| crystal | symmetry | case | method | remark | result | observed |
|---|---|---|---|---|---|---|
| B₄As₃Sb | Cm, no. 8 | -3% biaxial strain in the (001) plane, other dimensions held | PET-MAD-S 1.6 (machine-learned potential) | - | strain energy Es 28.14 meV atom⁻¹; direction-averaged in-plane stress σip (positive for tension) -10.96 GPa | - |
| HgSO4 | F-43m | - | PBEsol | - | electron effective mass m* 0.44 m0 | - |
| Ti₂Pb₄Sb₂O₁₃ | Imm2, no. 44 | -0.75% biaxial strain in the (100) plane | PBE | - | lattice parameter a 7.465 Å; unit-cell edge length b 7.421 Å; c 10.51 Å; D_calc 7.847 g cm⁻³; average nearest-neighbor distance 2.059 Å; shortest Pb–neighbor distance in the first coordination shell 2.314 Å | - |
| InLa₂ | P6₃/mmc, no. 194 | +2% biaxial strain in the (0001) plane | r2SCAN | - | lattice parameter a 5.750 Å; c 7.079 Å; D_calc 6.433 g cm⁻³; average nearest-neighbor distance 3.393 Å; shortest In–neighbor distance in the first coordination shell 3.320 Å; largest In–ligand distance in the first coordination shell 3.762 Å | unstrained InLa2 (P63/mmc): a = 5.636, c = 7.065 Å (powder) |
| WGeV | I4mm | - | PW91 | - | DOS within ~0.2 eV of EF 0.961 states/eV per atom; mean magnitude of the group velocity on the Fermi surface 3.267 10⁵ m/s | - |
| GeSi₄ | Cm, no. 8 | -1% biaxial strain in the (100) plane | PBE0@PBE | - | computed direct gap Eg,dir 2.123 eV | - |
| Be₂Ge | Fm3̄m, no. 225 | +2.25% biaxial strain in the (110) plane | MACE-MPA-0 (machine-learned potential) | - | volume per atom 13.1 Å3/atom | - |
| HgCd₃Te₄ | P3m1, no. 156 | +0.5% biaxial strain in the (0001) plane | PBEsol | - | volume per atom 34.5 Å3/atom | - |
| Al₃B₅N₈ | Pm, no. 6 | - | HSE06+D3(BJ) | - | computed bandgap energy 2.67 eV | - |
| tetragonal barium metaplumbate | - | - | LDA | doubtful: it includes the strain energy of another functional's geometry | total energy with respect to the Imma structure 2.08 meV atom⁻¹ | - |
| InSc₆N₇ | R3̄m, no. 166 | at 6 GPa | BLYP | - | electron effective mass m* 0.33 m0 | - |
| SnGe₂O₆ | C2/c, no. 15 | - | PBEsol | without LO-TO splitting | maximum zone-center phonon frequency (no LO-TO splitting) 941 cm⁻¹ | - |
| α-sodium aluminate | R3̄m, no. 166 | -1% uniaxial strain along [1-100] | PBEsol | - | computed bandgap energy 4.94 eV | - |
| WC-type niobium nitride | - | - | r²SCAN+rVV10 | - | volume per atom 11.0 Å3/atom | volume 10.44 Å³/atom (diffraction) |
| AlGaAs₂ | P3m1, no. 156 | - | PBEsol | - | GH 40.03 GPa; polycrystalline Young's modulus (Hill) 101.0 GPa; single-crystal elastic constant C11 129.8 GPa; single-crystal elastic constant C12 47.54 GPa; single-crystal elastic constant C13 32.80 GPa | - |
| WMoSi4 | Cmmm | - | WC | doubtful: it includes the strain energy of another functional's geometry | heat of formation -0.48 eV per atom | - |
| HfNbSi2O8 | P-4m2 | - | MACE-MPA-0 (machine-learned potential) | without LO-TO splitting | maximum zone-center phonon frequency (no LO-TO splitting) 785 cm⁻¹ | - |
| YLaBr₃Cl₃ | P6̄, no. 174 | +2.25% biaxial strain in the (0001) plane, other dimensions held | PBE | doubtful | electron effective mass m* 5.08 m0 | - |
| WMo₃Se₈ | Pmm2, no. 25 | +0.75% biaxial strain in the (010) plane | PBE+D3(BJ) | - | hole conductivity effective mass (directional harmonic mean) 0.857 m0; strain energy Es 1.353 meV atom⁻¹; direction-averaged in-plane stress σip (positive for tension) 1.635 GPa | - |
| Nb₃TaP₄ | C2, no. 5 | +1.5% biaxial strain in the (001) plane | PBEsol | - | strain energy Es 9.619 meV atom⁻¹; direction-averaged in-plane stress σip (positive for tension) 6.463 GPa | - |
| Li3RuC4 | Immm | - | MACE-MPA-0 (machine-learned potential) | doubtful: it relaxed to a cell whose proportions differ from the given one's by over 8% | heat of formation 0.18 eV per atom | - |
| MgFeTe2 | P-4m2 | - | MACE-MPA-0 (machine-learned potential) | not the ground state | volume per atom 31.4 Å3/atom | - |
| ReWSe₂Te₂ | P3m1, no. 156 | - | rVV10 | - | volume per atom 24.0 Å3/atom | - |
| K₈SeS₃ | Pm3̄m, no. 221 | - | PBE | - | lattice parameter a 7.538 Å; D_calc 1.891 g cm⁻³; average nearest-neighbor distance 3.255 Å | - |